C8H20Cl4Se2Sn (P21/c) (at 0.5 GPa) was studied in SG4, where its theoretical E_gap equals 2.68 eV.

TaW4MoN6 (P3m1) was studied in GGA-PBEsol, where its theoretical E_gap equals 0.00 eV.

Within HSE06+D3, C6H2Cl2O4 (P2_1/c) (ε_biax = -1% in the (001) plane) is found to have a theoretical E_gap of 2.03 eV.

C16H12N8O2 (P-1) was studied in optB86b-vdW, where its theoretical E_gap equals 2.01 eV.

cubic lanthanum titanium trioxide (Pm-3m) was studied in PBEsol+DMFT, where its theoretical E_gap equals 0.00 eV. Measurements on LaTiO3 (Pnma) find a band gap of 0.2 eV (300 K, optical conductivity).

Within SCAN+rVV10, rocksalt cadmium(II) sulfide (Fm-3m) (ε_biax = +3.6% in the (111) plane) is found to have a theoretical E_gap of 0.49 eV. As measured, unstrained CdS (phase not stated) has a band gap of 2.42 eV (direct, bulk).

IrRu4Ag (P3m1) was studied in GGA-PBEsol, where its theoretical E_gap equals 0.00 eV.

beta-AgLi (Pm-3m) (lattice parameters set to AgZn values) was studied in AM05, where its theoretical E_gap equals 0.00 eV.

Within M11, Cu2SiSe3 (P21/c) (+1.5% biaxial strain in the (001) plane, other dimensions held) (remark: doubtful: the k-points may have missed a band edge, or a crossing of bands) is found to have a theoretical E_gap of 6.51 eV.

C12H10Br2ZnN2O4 (P-1) (lattice parameters set to C12H10Cl2ZnN2O4 values) was studied in DD-RSH-CAM, where its theoretical E_gap equals 4.72 eV.

2H-germanium (ε_biax = +1.5% in the (11-20) plane) was studied in MS-PBEl, where its theoretical E_gap equals 0.00 eV.

LaY2O4 (Cmcm) (ε_biax = +1.5% in the (001) plane) was studied in HSE, where its theoretical E_gap equals 0.00 eV.

C9H5N (P-1) (ε_biax = +0.75% in the (001) plane) was studied in r²SCAN+rVV10, where its theoretical E_gap equals 3.07 eV.

Within r²SCAN, RuAg2Cu3 (P3m1) (ε_biax = -1.2% in the (0001) plane) is found to have a theoretical E_gap of 0.00 eV.

Within rVV10, C4H20Cl6Ir2O6 (P-1) (+1.5% uniaxial deformation along [100]) is found to have a theoretical E_gap of 1.90 eV.

Hf4Zn2In5 (P2/m) was studied in DFT-LDA, where its theoretical E_gap equals 0.00 eV.